First-principles data

Within AM05, ZrTaV4 (Cm) is found to have a calculated energy gap of 0.0 eV.
Within LDA, CsCl-type strontia is found to have an electron effective mass m* of 0.47 m₀. Experiment gives SrO (Fm-3m) an electron mass of 0.77 m_e (polaron, Hall mobility).
PbBeZn2Te4 (P3m1) was studied in PET-MAD-S 1.6 (machine-learned potential), where its V/N equals 31 Å³ per atom.
Within MS2, magnesium acetylide (P42/mnm) (+1.6% biaxial strain in the (001) plane) is found to have an optical transition energy (median) of 6.983 eV, an elastic strain energy of 4.228 meV per atom and an average in-plane stress (tensile positive) of 3.501 GPa.
Ga7AlAs2Sb6 (Pm) (+1.6% biaxial strain in the (001) plane) was studied in LDA, where its V/N equals 27 Å³ per atom.
HfZrGe2O8 (Cm) was studied in PBEsol, where its V/N equals 13 Å³ per atom.
ScPd2Ga (Cmcm) was studied in LDA (remark: doubtful: it includes the strain energy of another functional's geometry), where its E_f equals -0.9 eV atom⁻¹.
Al6NPAs4 (Pm) was studied in LDA, where its E_f equals -0.6 eV atom⁻¹.
Within BEEF-vdW, L12 CoPt3 (+0.75% uniaxial strain along [110]) is found to have a V/N of 15 Å³ per atom. As measured, unstrained CoPt3 (Pm-3m) has a volume of 14.06 Å³/atom (diffraction).
Within HSE06+D3(BJ), C26H10N4Se4 (P-1) (on the lattice of C26H10N4S4) is found to have a calculated direct gap Eg,dir of 0.777 eV.
Ca2CoWO6 (Fm-3m) was studied in PET-OMat-S (machine-learned potential), where its V/N equals 12 Å³ per atom. Measurements on Ca2CoWO6 (P21/c) find a volume of 11.67 Å³/atom (diffraction).
Within LDA, ZnIn2Se4 (P-42m) is found to have a G_Hill of 21.66 GPa, an aggregate Young's modulus Y (VRH) of 56.39 GPa, a C11 of 63.49 GPa, a C12 of 37.52 GPa and a C13 of 39.91 GPa.
As2Sb2Se3Te3 (Imm2) was studied in PBEsol, where its calculated energy gap equals 0.0 eV.
Within HSEsol, Ti4InN2S (P-6m2) (+2.4% biaxial strain in the (11-20) plane) is found to have a V/N of 13 Å³ per atom.
TaRhNi4 (F-43m) was studied in PET-OMat-S (machine-learned potential), where its bulk modulus equals 236 GPa.
Within HSE06, Mn5Fe2Ni3 (P4/mmm) (remark: doubtful: it includes the strain energy of another functional's geometry) is found to have an E_f of 0.1 eV atom⁻¹.
Li2Ti7Nb6O30 (P3) (-4.5% uniaxial strain along [1-100]) was studied in HSE06, where its V/N equals 12 Å³ per atom.
Within PBEsol, HgSnS (P3m1) (remark: doubtful: it relaxed to a cell whose proportions differ from the given one's by over 8%) is found to have an E_f of -0.2 eV atom⁻¹.
Within vdW-DF-C09, MgHF (Pmn21) is found to have an electron effective mass m* of 0.67 m₀.
NiPtF6 (P312) was studied in PET-OMat-S (machine-learned potential), where its V/N equals 12 Å³ per atom. Measurements on NiPtF6 (R-3) find a volume of 12.00 Å³/atom (diffraction).
VGa12 (Im-3) was studied in PBEsol, where its net spin moment equals 0.0 μB per atom.
UFeS3 (Cmcm) was studied in OFR2, where its near-Fermi-level density of states (DOS, window half-width ≈ 0.2 eV) equals 0.688 states/eV per atom, its degree of spin polarisation around EF equals 96.64 % and its highest spin moment of any atom equals 1.892 μ_B.
CsNdO2 (R-3m) was studied in SevenNet-l3i5 (machine-learned potential), where its V/N equals 21 Å³ per atom. Experimentally, CsNdO2 (P63/mmc) has a volume of 20.03 Å³/atom (diffraction).
Within r2SCAN, BeMnS2 (I-42d) (at 4.5 GPa) is found to have a ΔV/V0 of -5.253 %.
La2AgAuIn4 (Amm2) was studied in PBEsol, where its near-Fermi-level density of states (DOS, window half-width ≈ 0.2 eV) equals 0.451 states/eV per atom, its G_Hill equals 33.54 GPa, its aggregate Young's modulus Y (VRH) equals 87.46 GPa, its Poisson's ratio νH in the Hill approximation equals 0.304, its speed of sound (longitudinal, polycrystalline) equals 3.636 km/s and its polycrystalline transverse sound velocity equals 1.931 km/s.
Cs3KAg2Sb2 (Pm) was studied in HSE06, where its V/N equals 41 Å³ per atom.
oxygen difluoride (Pnma) (at 6 GPa) was studied in HSE06+D3(BJ), where its calculated energy gap equals 4.9 eV.
Mg2Rh2Ga3 (C2/m) was studied in SevenNet-l3i5 (machine-learned potential) (remark: doubtful: it relaxed to a cell whose proportions differ from the given one's by over 8%), where its lowest zone-center optical phonon frequency (negative if imaginary) equals 74.76 cm-1.
Mo2GaC (C2/m) was studied in MACE-MPA-0 (machine-learned potential) (remark: without LO-TO splitting), where its highest optical phonon frequency at Γ equals 442 cm-1.
Within PET-OMat-S (machine-learned potential), LiVC2O6 (R-3) is found to have a bulk modulus of 71 GPa.
Within LDA, WRh2Al (P4/mmm) is found to have a C13 of 201.6 GPa, a C33 of 397.1 GPa, a C44 of 184.1 GPa, a Poisson's ratio νH in the Hill approximation of 0.266, a speed of sound (longitudinal, polycrystalline) of 6.141 km/s and a polycrystalline transverse sound velocity of 3.467 km/s.
AgH2OCl (Pmma) (+2% biaxial strain in the (001) plane, other dimensions held) was studied in PBEsol, where its strong optical absorption onset E_onset at 10 μm⁻¹ equals 3.679 eV, its reflectance R at λ = 589 nm equals 11.79 %, its RI at 589 nm equals 2.045, its k at 589 nm equals 0.016, its RI at 193 nm equals 1.928 and its k at 193 nm equals 0.649.